DFT-r2SCAN run on HgH2 (space group #136) finished: average volume per atom = 16.2 Å³ per atom
SCAN run on rock-salt CaTe (space group Fm-3m) finished: average volume per atom = 32.5 Å³ per atom; vs experimental value: volume 31.93 Å³/atom (diffraction)